First-principles data

- Ga₂In₂P₃As (Pmm2, No. 25), -2% uniaxial strain along [100]: DFT-LDA V/N 23 Å^3/atom
- LaScGa2O6 (I-42m): DFT (PBEsol) V/N 11 Å^3/atom
- Zn₃CdS₄ (P3m1, No. 156): DFT-LDA V/N 20 Å^3/atom
- lithium fluoride (LiF) (Fm3̄m, No. 225), +1.6% uniaxial strain along [001]: PET-OMat-S (machine-learned potential) V/N 8 Å^3/atom [observed: unstrained LiF (Fm-3m): volume = 8.17 Å³/atom (diffraction)]
- orthorhombic-I HfO2 (Pbca): DFT (PBEsol) V/N 11 Å^3/atom [observed: volume = 11.04 Å³/atom (diffraction)]
- NaCl-type scandium monoselenide: DFT (PBEsol) V/N 20 Å^3/atom [observed: volume = 20.09 Å³/atom (diffraction)]
- Sn₂Fe₅HfGe₂ (Cm, No. 8), +3% biaxial strain in the (100) plane: PET-OMat-S (machine-learned potential) V/N 17 Å^3/atom
- ilmenite-type ZnGeO3 (R-3), -1% biaxial strain in the (10-10) plane: rigid-ion Morse (force field) V/N 10 Å^3/atom